Calculated properties

Sn2MgSrSe4 (#65), +3% equibiaxial strain in (100), other strain components zero by DFT (r2SCAN) => calculated band gap 0.00 eV
AlGa2As2P (#156) by GAM => calculated smallest direct gap 0.754 eV
Co3P2O8 (#2) by DFT (PBEsol) => volume 11.1 Å³ per atom; vs lab value: Co3P2O8 (P21/c): volume 11.17 Å³/atom (diffraction)
EuSe2 (#129) by HSEsol => magnetic moment 2.07 μB per atom; vs lab value: EuSe2 (tetragonal, I4/mcm): saturation moment per atom 2.333 μB (single crystal, in a saturating field, 2 K, isothermal magnetisation)
Sn2Ti5ZrO (#8) by PBEsol+DMFT => calculated band gap 0.00 eV
Pb2Au2Ba (#11) by DFT (r2SCAN) => formation energy -0.55 eV per atom
WTaSSe3 (#164) by rev-vdW-DF2 (remark: doubtful: it includes the strain energy of another functional's geometry) => formation energy -0.76 eV per atom
GaAlAu2Ti2 (#115) by hybrid DFT (HSE06) => density 8.803 g/cm³, mean distance to the nearest neighbour 2.615 Å, lattice constant a 4.276 Å, lattice constant c 6.049 Å, mean distance from the Ga site to its 10 nearest neighbours 2.867 Å
CoPd2Zn (P4mm), +1.5% biaxial strain in the (001) plane by DFT (r2SCAN) => magnetic moment 0.48 μB per atom
SnCo6O8 (#139) by PBE+U => lattice constant a 6.651 Å, lattice constant c 9.357 Å
Bi2CaO6 (#162) by DFT (PBEsol) => electron effective mass 0.34 electron masses
ordered Ta1.5Nb1.5Pt (#25) by hybrid DFT (HSE06) => formation energy -0.51 eV per atom